BSF (space group Amm2, no. 38), point defect Se_S, 1 in 8 | MS-B86bl | calculated widest gap near the Fermi level 2.899 eV | calculated gap between filled and empty levels 2.899 eV
In2Ga3Al3P8 (space group Pm), neutral Al vacancy (site 1 of 3), 32-atom cell | HSE06 hybrid DFT | calculated widest gap near the Fermi level 1.641 eV | calculated gap between filled and empty levels 0.000 eV
LuCuO3 (space group Pnma, no. 62), point defect S_O (next to 2 Cu), 1 in 24 | DD-r2SCANH | calculated widest gap near the Fermi level 1.063 eV | calculated gap between filled and empty levels 1.063 eV
Ga5AlP5As (space group P3m1, no. 156) | CAM-B3LYP | calculated widest gap near the Fermi level 4.477 eV | calculated gap between filled and empty levels 4.477 eV
AgRhF4 (space group P2_1/c, no. 14) | r2SCAN meta-GGA | calculated widest gap near the Fermi level 0.840 eV | calculated gap between filled and empty levels 0.840 eV
HfZr2S6 (space group R-3) | HSE06+D3(BJ) | calculated widest gap near the Fermi level 1.726 eV | calculated gap between filled and empty levels 1.726 eV
Ca3WO6 (tricalcium tungstate) (space group R-3, no. 148) | r2SCAN meta-GGA | calculated widest gap near the Fermi level 3.814 eV | calculated gap between filled and empty levels 3.814 eV; vs measured: Ca3WO6 (P21/c): band gap = 3.6 eV (powder, diffuse reflectance)
HgZnTe2 (space group I-42d) | HSE06 hybrid DFT | calculated widest gap near the Fermi level 0.957 eV | calculated gap between filled and empty levels 0.957 eV
Mg5MnS6 (space group C2/m, no. 12), point defect F_i⁰, 36-atom cell | SCAN+rVV10 | calculated widest gap near the Fermi level 1.070 eV | calculated gap between filled and empty levels 0.556 eV
double perovskite Ba2YSbO6 (space group Fm-3m) | GAM | calculated widest gap near the Fermi level 4.121 eV | calculated gap between filled and empty levels 4.121 eV
MgHgZn2Te4 (space group R3m, no. 160), point defect Zn_Mg⁰, 32-atom cell | HSE06 hybrid DFT | calculated widest gap near the Fermi level 1.257 eV | calculated gap between filled and empty levels 1.257 eV
Pb4SnS5 (space group C2/m, no. 12) | r2SCAN+rVV10 | calculated widest gap near the Fermi level 0.366 eV | calculated gap between filled and empty levels 0.366 eV; vs measured: Pb0.8Sn0.2S (alloy, Pnma): band gap = 1.22 eV (295 K, diffuse reflectance)